DFT results

* Cu4WSe5 in P-1: r²SCAN+rVV10 atomic volume 21.0 Å³/atom
* B3 aluminum phosphide: DFT-r2SCAN atomic volume 20.6 Å³/atom
* Cu2CdO4 (copper cadmium oxide) in #227: r²SCAN+U atomic volume 11.3 Å³/atom
* AlCOY in #186: DFT-r2SCAN atomic volume 13.4 Å³/atom
* SrIr5Ge3 (strontium iridium germanide) in #62: DFT-r2SCAN atomic volume 16.5 Å³/atom
* Mn7Os2Ir2Ga in I-4m2: SCAN atomic volume 13.3 Å³/atom
* CoFe3KMgO8 in #143: DFT-HSE06 atomic volume 12.4 Å³/atom
* BaPtO3 (barium platinate) in #221: DFT-r2SCAN atomic volume 13.5 Å³/atom
* WB6 in P63/m: DFT-r2SCAN atomic volume 7.9 Å³/atom
* NaUTaO6 (sodium uranium tantalum oxide) in #62: r²SCANh atomic volume 17.1 Å³/atom
* PdO2 (palladium dioxide) in #164: DFT-r2SCAN atomic volume 11.8 Å³/atom
* Al2Te3 in C2/m, no spin: r²SCAN+rVV10 atomic volume 33.2 Å³/atom
* Ba2FeMnO10Sm2Zn2 in #115: DFT-r2SCAN atomic volume 13.1 Å³/atom
* ScAlP2 (scandium aluminum phosphide) in #31: r²SCAN+rVV10 atomic volume 19.6 Å³/atom
* Co-Ni-Pt compound Co2NiPt in #63: DFT-r2SCAN atomic volume 12.0 Å³/atom
* C3LiN8NaTi3 in #8: DFT-r2SCAN atomic volume 10.9 Å³/atom
* SrPtAs2O5 in Pmmn: DFT-r2SCAN atomic volume 15.6 Å³/atom
* LiMnCrO4 (lithium manganese chromium oxide) in #152: r²SCAN+U atomic volume 9.8 Å³/atom
* RuO3 (ruthenium trioxide) in #63: r²SCAN+rVV10 atomic volume 11.5 Å³/atom
* Ti4CO2 in C2/c: r²SCAN+rVV10 atomic volume 10.9 Å³/atom
* VO(AsO4) (vanadyl arsenate) in #9: DFT-r2SCAN atomic volume 14.6 Å³/atom [lab value: VO(AsO4) (P21/c): volume 11.92 Å³/atom (298 K, diffraction)]
* Na4CrF6 in P4/mmm: r²SCAN+U atomic volume 16.7 Å³/atom
* Zr2W3B3 (zirconium tungsten boride) in #63: DFT-r2SCAN atomic volume 13.1 Å³/atom
* Ac5Ge8 (actinium germanide) in #43: DFT-HSE06 atomic volume 28.0 Å³/atom
* P2S12Sc2SiZr in #2: r²SCAN+rVV10 atomic volume 22.1 Å³/atom
* ZnGaTe2I in Cm: r²SCAN+rVV10 atomic volume 32.1 Å³/atom
* Cd2BeTe3 (cadmium beryllium telluride) in #9: r²SCAN+rVV10 atomic volume 29.9 Å³/atom
* Zr3Pd4As4 (zirconium palladium arsenide) in #6: DFT-r2SCAN atomic volume 18.2 Å³/atom
* Nb6C (niobium carbide) in #11: DFT-r2SCAN atomic volume 16.3 Å³/atom
* LiNOSi in #29: DFT-r2SCAN atomic volume 9.8 Å³/atom
* In2WO3 (indium tungsten oxide) in #2: DFT-r2SCAN atomic volume 16.4 Å³/atom
* Zr-Ti-Mn compound Zr3Ti2Mn3 in #5, no spin: DFT-r2SCAN atomic volume 16.4 Å³/atom